Computed values

Q: What does HSE06 hybrid DFT give for GdIr2Ga2 (space group I4/mmm, no. 139)?
A: The lowest optical phonon at the zone centre (negative if imaginary) is 79.84 cm⁻¹.

Q: What does PBEsol+SOC give for MgYCu2 (space group Fm-3m)?
A: The density of states within about 0.2 eV of the Fermi level is 0.807 states/eV per atom.

Task: estimate the PET-OMat-S (machine-learned potential) result for Y2Co3Ge (space group R-3m, no. 166).
Answer: volume 15.8 Å³/atom

Task: estimate the r2SCAN+rVV10 result for ordered In0.4Ga0.4Al0.2N (space group R3m, no. 160).
Answer: calculated smallest direct gap 0.829 eV

Task: estimate the LDA (VWN) result for VSTe (space group P-6m2).
Answer: density of states within about 0.2 eV of the Fermi level 1.029 states/eV per atom, spin polarisation near the Fermi level -10.23 % and largest spin moment on one atom 0.532 μB

Task: estimate the DFT (PBEsol) result for TiMoPt2Al4 (space group Pmmm, no. 47).
Answer: elastic Debye temperature 343.1 K

Task: estimate the HSE06 hybrid DFT result for Sr4SbAs3H4 (space group Cm, no. 8).
Answer: hole mass (harmonic mean over directions) 0.268 m_e and energy of mixing from SrAsH and SrSbH in the P21/m structure 11.47 meV/atom

Q: What does HSE06 hybrid DFT give for GaNbO4 (space group F-43m) (remark: without LO-TO splitting)?
A: The highest zone-center phonon is 1049 cm-1.

Q: What does PBEsol0 give for RbCrS2 (space group R3m, no. 160) (-1% biaxial strain in the (10-10) plane)?
A: The magnetic moment is 0.75 μB/atom.

Q: What does r2SCAN meta-GGA give for Ca4In (space group I4/m, no. 87) (remark: without LO-TO splitting)?
A: The highest zone-center phonon is 165 cm-1.

Q: What does r2SCAN+D3(BJ) give for Bi2Se3 (space group C2/m, no. 12)?
A: The volume is 29.0 Å³/atom.
Measurements on Bi2Se3 (R-3m) find a volume of 28.38 Å³/atom (diffraction).

Q: What does DFT (PBEsol) give for ordered In0.2Ga0.8P0.6As0.4 (space group Imm2, no. 44)?
A: The formation energy is -0.32 eV/atom.

Q: What does HSE06 hybrid DFT give for TaV2Mn (space group Immm)?
A: The formation energy is 0.19 eV/atom.

Task: estimate the r2SCAN+D3(BJ) result for VS2 (space group R3m, no. 160) (-3.6% uniaxial strain along [1-100], other dimensions held).
Answer: lowest optical phonon at the zone centre (negative if imaginary) 223.2 cm⁻¹

Q: What does MACE-MPA-0 (machine-learned potential) give for AuMn2Zn (space group I-4m2, no. 119) (remark: not the ground state)?
A: The bulk modulus is 99 GPa.

Task: estimate the DFT (PBEsol) result for ordered Mg0.5Cd0.5Te (space group Amm2, no. 38).
Answer: formation energy -0.55 eV/atom